Calculated properties

When La4FeSb2S10 (Pbcm) is calculated with PBE0, the calculated energy band gap is 2.84 eV. Experiment gives La4FeSb2S10 (phase not stated) an optical gap of 1.0 eV. We ran RPBE on Eu₃Sb₄S₉ (Pnma) (remark: it relaxed far from the starting structure) and found that its mean atomic volume is 27.0 Å3/atom. Experimentally, Eu3Sb4S9 (Pnma) has a volume of 24.77 Å³/atom (diffraction). When columbite cobalt(II) niobate is calculated with PBE+U, the static dielectric constant ε0 is 28.1. Measurements on CoNb2O6 (Pbcn) find a static permittivity of 20.5 (ceramic, at microwave frequencies). We ran revPBE on zincblende carborundum and found that its ΔEf is -0.17 eV per atom. In the lab, SiC (F-43m) shows a formation enthalpy of -62.7 kJ/mol (3C, 298 K). We ran r²SCAN on V₂MnO₄ (Fd3̄m) and found that its length of lattice vector a is 8.469 Å. In experiments on it, a = 8.522 Å (cubic spinel, 298 K). We ran OFR2 on orthorhombic PdS2 (Pbca) and found that its mean atomic volume is 19.4 Å3/atom. In the lab, PdS2 (Pbca) shows a volume of 18.99 Å³/atom (diffraction). When ReSi (rhenium monosilicide) (P2₁3) is calculated with r²SCAN+rVV10, the cohesive energy E_coh is 6.71 eV per atom. When wurtzite cadmium(II) selenide (P6₃mc) is calculated with B3LYP, the polycrystalline shear modulus G is 16.6 GPa, the effective isotropic Young modulus Y is 44.3 GPa, the Poisson coefficient ν in the isotropic approximation is 0.333, the elastic stiffness c11 is 67.8 GPa, the elastic stiffness c12 is 35.6 GPa and the elastic stiffness c13 is 28.9 GPa. Experiment gives it a shear modulus of 15.29 GPa (polycrystal, 295 K, from pulse-echo speeds of sound), a Young's modulus of 50 GPa, a Poisson's ratio of 0.37, a C11 of 74.1 GPa (hexagonal, single crystal, constant electric field), a C12 of 46.09 GPa (wurtzite, single crystal, 298 K, adiabatic) and a C13 of 39.3 GPa (hexagonal, single crystal, constant electric field).